vulcanite copper(II) telluride by vdW-DF-cx → lattice constant a 3.176 Å, lattice constant b 3.974 Å, lattice constant c 6.954 Å; vs experimental value: a = 3.1, b = 4.02, c = 6.86 Å (diffraction, on the paper's own axes)
gray arsenic (R-3m, no. 166) by rVV10 → lattice constant a 3.842 Å, lattice constant c 11.149 Å; vs experimental value: a = 3.76, c = 10.548 Å (trigonal)
lithium tin arsenide (LiSn2As2) (R-3m, no. 166) by B3LYP → lattice constant a 4.058 Å, lattice constant c 27.098 Å
Ba5Ta4O15 (P-3m1) by r2SCAN0 → lattice constant a 5.772 Å, lattice constant c 11.801 Å; vs experimental value: a = 5.776, c = 11.82 Å (diffraction)
Rh2FeSn intermetallic (I4/mmm, no. 139) by r2SCAN meta-GGA → lattice constant a 4.135 Å, lattice constant c 6.998 Å; vs experimental value: a = 4.15, c = 6.91 Å
theta-copper dialuminide (I4/mcm, no. 140) by DFT-LDA → lattice constant a 5.936 Å, lattice constant c 4.781 Å; vs experimental value: a = 6.06, c = 4.876 Å (powder XRD)
KAg2PS4 (I-42m, no. 121) by HSE06 hybrid DFT → lattice constant a 6.619 Å, lattice constant c 8.488 Å; vs experimental value: a = 6.598, c = 8.155 Å (single crystal, 293 K, single-crystal X-ray diffraction)
c-zirconium dioxide by vdW-DF3-opt2 → lattice constant a 5.089 Å; vs experimental value: a = 5.124 Å (cubic)
trigonal Te (P3121) by rVV10 → lattice constant a 4.529 Å, lattice constant c 6.032 Å; vs experimental value: a = 4.457, c = 5.926 Å (hexagonal A8)